Simulation summary

Compound & Symmetry & System & Functional & Cell volume per atom [Å³/atom] & observed \\
\hline
ZnLaGe & P6$_3$/mmc & - & r²SCAN & 23.1 & - \\
NbCuO$_3$ & C2/m & uniaxial strain ε = +3% along [100] & PBEsol & 14.1 & unstrained NbCuO3 (C2/m): volume 13.54 Å³/atom (diffraction) \\
SrAu2Al2 & P4/nmm & - & HSE06 & 21.4 & - \\
ZrTiN2 & C2/m & -3% uniaxial strain along [100] & r²SCAN & 10.8 & - \\
InCoMn$_2$N & P4/mmm & biaxially strained by -1% in the (001) plane & PET-OMat-S (machine-learned potential) & 11.5 & - \\
InNi$_2$Co & I-4m2 & - & rMS-RPBEl & 12.9 & - \\
RhFeLa$_2$Ge$_4$ & Amm2 & - & PBEsol & 19.4 & - \\
MgHfNbC & P2/m & - & PBEsol & 16.6 & - \\
VO$_2$ & P2$_1$/c & - & r²SCAN & 9.2 & volume 9.79 Å³/atom (diffraction) \\
MgCu2SiS2TeSe & Cc & - & r²SCAN & 21.8 & - \\
C$_7$H$_7$IN$_2$S & P-1 & under an applied pressure of 2 GPa & HSE06+D3 & 11.1 & - \\
InAl5P3Sb3 & P3m1 & -1.6% biaxial strain in the (0001) plane & PET-OMat-S (machine-learned potential) & 25.5 & - \\